{"compound": "ScTiN2", "space_group": "No. 123", "method": "DFT (r2SCAN)", "remark": "without LO-TO splitting", "ω_max(Γ) [cm⁻¹]": 602}
{"compound": "Ge3SO6", "space_group": "No. 63", "system": "at 4 GPa", "method": "PBE0@PBE", "calculated E_gap [eV]": 4.6}
{"compound": "SnSi4C5", "space_group": "No. 160", "system": "+3% biaxial strain in the (0001) plane, other dimensions held", "method": "DFT (PBEsol)", "electron effective mass [m_0]": 0.36}
{"compound": "InGa2Al2As5", "space_group": "No. 160", "method": "GFN1-xTB (tight binding)", "volume [Å^3/atom]": 23}
{"compound": "Na", "space_group": "Im-3m", "method": "rev-vdW-DF2", "near-Fermi-level density of states (DOS, window half-width ≈ 0.2 eV) [states/eV per atom]": 0.448, "Fermi velocity averaged over the Fermi surface [10⁵ m/s]": 10.98}
{"compound": "BaMgCd4Sb4", "space_group": "P2/m", "method": "DFT (PBE)", "enthalpy of formation [eV per atom]": -0.3}
{"compound": "cubic perovskite PbMoO3", "space_group": "Pm-3m", "method": "r²SCAN+rVV10", "volume [Å^3/atom]": 13}
{"compound": "fcc Fe", "space_group": "Fm-3m", "observed": "volume = 11.89 Å³/atom (diffraction)", "method": "DFT (PBE)", "remark": "not the ground state", "volume [Å^3/atom]": 11}
{"compound": "Li2TaPO6", "space_group": "P4/m", "method": "HSE06@PBE", "calculated minimum vertical band gap [eV]": 4.630}
{"compound": "TiWCo4", "space_group": "No. 216", "method": "DFT (PBEsol)", "volume [Å^3/atom]": 12}
{"compound": "ε-Ti2N", "space_group": "P42/mnm", "method": "DFT (PBEsol)", "near-Fermi-level density of states (DOS, window half-width ≈ 0.2 eV) [states/eV per atom]": 0.484}
{"compound": "TiTe2", "system": "sheet", "method": "DFT (PBEsol)", "⟨d_NN⟩ [Å]": 2.744, "z_max − z_min of the atomic positions [Å]": 3.496, "unit-cell parameter a [Å]": 3.679, "b-axis lattice constant [Å]": 6.336, "average nearest-neighbor distance at the 6-coordinate Ti site [Å]": 2.746}
{"compound": "HfZrTi2O8", "space_group": "C2/m", "system": "-2.25% uniaxial strain along [001], other dimensions held", "method": "DFT (PBEsol)", "calculated minimum vertical band gap [eV]": 2.146}
{"compound": "YInN2", "space_group": "No. 123", "system": "+2% uniaxial strain along [110], other dimensions held", "method": "PET-MAD-S 1.6 (machine-learned potential)", "strain energy E_s [meV/atom]": 4.675, "uniaxial stress σ (positive in tension) [GPa]": 5.212}
{"compound": "MgLaYO4", "space_group": "I4mm", "system": "at 4 GPa", "method": "DFT-LDA", "volume [Å^3/atom]": 12}
{"compound": "B2 CoFe", "space_group": "Pm-3m", "system": "-1.2% biaxial strain in the (001) plane", "method": "DFT (PBEsol)", "min. optical phonon freq. at Γ (imag. as negative) [cm⁻¹]": 252.4}